* Ba₂HfO₄ [I4/mmm], gap: HSE06, wavelength: 589, thickness: 500: r²SCAN with independent particles and HSE06's gap, at long wavelengths independent-particle refractive index in the long-wavelength limit 1.966, independent-particle birefringence Δn in the long-wavelength limit 0.038
* CaGeO3 wollastonite [P-1], gap: HSE06, wavelength: 589, thickness: 500: r²SCAN with independent particles and HSE06's gap, at long wavelengths independent-particle refractive index in the long-wavelength limit 1.69, independent-particle birefringence Δn in the long-wavelength limit 0.043
* InGaSe₃ [P6₁], gap: own, wavelength: 589, thickness: 500: r²SCAN with independent particles and r²SCANh's gap, at long wavelengths independent-particle refractive index in the long-wavelength limit 2.562, independent-particle birefringence Δn in the long-wavelength limit 0.032
* Ca2V3O8 [C2/m], gap: HSE06, wavelength: 589, thickness: 50: r²SCAN+U with independent particles and HSE06's gap, at long wavelengths independent-particle refractive index in the long-wavelength limit 2.13, independent-particle birefringence Δn in the long-wavelength limit 0.335
* GaSiO₃ [P1], gap: HSE06, wavelength: 248, thickness: 500: r²SCAN with independent particles and HSE06's gap, at long wavelengths independent-particle refractive index in the long-wavelength limit 1.73, independent-particle birefringence Δn in the long-wavelength limit 0.090
* cubic Sc2O3 [Ia-3], gap: HSE06, wavelength: 589, thickness: 500: r²SCAN with independent particles and HSE06's gap, at long wavelengths independent-particle refractive index in the long-wavelength limit 1.976, independent-particle birefringence Δn in the long-wavelength limit 0.000 [experimental value: refractive index = 1.96 (polycrystal, at 1060 nm)]
* spinel zinc indate [Fd3̄m], gap: HSE06, wavelength: 589, thickness: 500: r²SCAN with independent particles and HSE06's gap, at long wavelengths independent-particle refractive index in the long-wavelength limit 1.951, independent-particle birefringence Δn in the long-wavelength limit 0.000
* Ruddlesden-Popper barium orthoplumbate [I4/mmm], gap: HSE06, wavelength: 589, thickness: 500: r²SCAN with independent particles and HSE06's gap, at long wavelengths independent-particle refractive index in the long-wavelength limit 2.095, independent-particle birefringence Δn in the long-wavelength limit 0.083
* La₂Fe₂Se₅ [Cmc2₁], gap: own, wavelength: 589, thickness: 500: r²SCAN with independent particles and r²SCAN's gap, at long wavelengths independent-particle refractive index in the long-wavelength limit 3.815, independent-particle birefringence Δn in the long-wavelength limit 1.190
* ilmenite-type ZnTiO3 [R-3], gap: HSE06, wavelength: 589, thickness: 500: r²SCAN with independent particles and HSE06's gap, at long wavelengths independent-particle refractive index in the long-wavelength limit 2.19, independent-particle birefringence Δn in the long-wavelength limit 0.142
* Al₂SnO₄ [Ama2], gap: HSE06, wavelength: 589, thickness: 500: r²SCAN with independent particles and HSE06's gap, at long wavelengths independent-particle refractive index in the long-wavelength limit 1.847, independent-particle birefringence Δn in the long-wavelength limit 0.087
* silver orthoborate (Ag₃BO₃) [R3̄c], gap: HSE06, wavelength: 589, thickness: 500: r²SCAN with independent particles and HSE06's gap, at long wavelengths independent-particle refractive index in the long-wavelength limit 2.14, independent-particle birefringence Δn in the long-wavelength limit 0.115
* cadmium cyanamide (CdCN₂) [R3̄m], gap: own, wavelength: 589, thickness: 500: r²SCAN+rVV10 with independent particles and r²SCAN+rVV10's gap, at long wavelengths independent-particle refractive index in the long-wavelength limit 2.12, independent-particle birefringence Δn in the long-wavelength limit 0.757
* ZrSnO₄ [Cmmm], gap: own, wavelength: 589, thickness: 500: r²SCAN with independent particles and PBE0's gap, at long wavelengths independent-particle refractive index in the long-wavelength limit 1.94, independent-particle birefringence Δn in the long-wavelength limit 0.110
* Na2CaP4O12 [P4/nbm], gap: HSE06, wavelength: 589, thickness: 500: r²SCAN with independent particles and HSE06's gap, at long wavelengths independent-particle refractive index in the long-wavelength limit 1.57, independent-particle birefringence Δn in the long-wavelength limit 0.014
* Hg₂P₃Cl [C2/c], gap: own, wavelength: 1550, thickness: 500: r²SCAN with independent particles and r²SCAN+rVV10's gap, at long wavelengths independent-particle refractive index in the long-wavelength limit 3.23, independent-particle birefringence Δn in the long-wavelength limit 0.165